Simulation summary

Zr2O(PO4)2 in Cmce by r2SCAN -> calculated VBM–CBM gap 4.88 eV
SrSn3S4 in R3m by HSE06 -> calculated VBM–CBM gap 1.21 eV
NaMgAl(CN2)F4 in Pnma by HSE06 -> calculated VBM–CBM gap 5.81 eV
CsNaO in Pmn2_1 by r2SCAN+rVV10 -> calculated VBM–CBM gap 2.14 eV
BiBr2LaO2 in P2_1/m by HSE06 -> calculated VBM–CBM gap 4.58 eV
LuSI in R-3m by HSE06 -> calculated VBM–CBM gap 3.26 eV
CrP2W in P6_3/mmc by PBEsol -> calculated VBM–CBM gap 0.00 eV
CFO3Sc in Pmma by HSE06 -> calculated VBM–CBM gap 5.76 eV
Li2O7SrTa2 in I4/mmm by HSE06 -> calculated VBM–CBM gap 3.69 eV; vs experiment: band gap 3.9 eV (powder, diffuse reflectance)
BaCl3K in P3m1 by DD-RSH-CAM with spin-orbit coupling -> calculated VBM–CBM gap 8.63 eV
Ba2HfSe4 in I4/mmm by HSE06 -> calculated VBM–CBM gap 1.16 eV
AsNa2O6Ta in Fm-3m by HSE06 -> calculated VBM–CBM gap 4.58 eV
Ac2CuRbS3Se in Ama2, nonmagnetic calculation by r2SCAN -> calculated VBM–CBM gap 1.80 eV
LiRuPdGe in Pnma by r2SCAN -> calculated VBM–CBM gap 0.00 eV
ordered Ag3Cd0.5Zn0.5 in Fm-3m by PBEsol -> calculated VBM–CBM gap 0.00 eV
BK2NaP2 in Ibam by HSE06 -> calculated VBM–CBM gap 1.47 eV
SSeTa in P6_3mc by r2SCAN -> calculated VBM–CBM gap 0.00 eV; vs experiment: SSeTa (1T, P-3m1): band gap 0 eV (a metal, no gap)
MoSe4Te2W2 in Amm2 by HSE06 -> calculated VBM–CBM gap 1.63 eV
TiBr2F2 in I4/mmm by r2SCAN+D4 -> calculated VBM–CBM gap 0.85 eV
ClF3I2Rb2 in Pm by HSE06 -> calculated VBM–CBM gap 3.80 eV
ordered Hg0.2Zn0.8Te in I-4 by HSE06 -> calculated VBM–CBM gap 1.78 eV
CuIrLa6 in Amm2 by r2SCAN -> calculated VBM–CBM gap 0.00 eV
GaO6SbSn in Cm by HSE06 -> calculated VBM–CBM gap 3.16 eV
CuRbS4Sm2 in Cmcm by HSE06 (remark: 4f levels left out) -> calculated VBM–CBM gap 1.85 eV
Ge2H3NaO in P-3m1 by HSE06 -> calculated VBM–CBM gap 1.93 eV
S2SeTi2 in P-1 by r2SCAN -> calculated VBM–CBM gap 0.00 eV
CuGeLu in P6_3mc by r2SCAN -> calculated VBM–CBM gap 0.00 eV
CIr7Ru2 in P-3m1 by r2SCAN -> calculated VBM–CBM gap 0.00 eV
Cs2Te in Pnma by HSE06 -> calculated VBM–CBM gap 2.65 eV; vs experiment: band gap 3.3 eV
As2O3 in Pc by HSE06 -> calculated VBM–CBM gap 4.81 eV; vs experiment: As2O3 (phase not stated): band gap 4.0 eV (approximate value)
BaCuS2ScSe in Cmcm by HSE06 -> calculated VBM–CBM gap 1.61 eV
nitronium nitrate (N2O5) by HSE06 -> calculated VBM–CBM gap 3.17 eV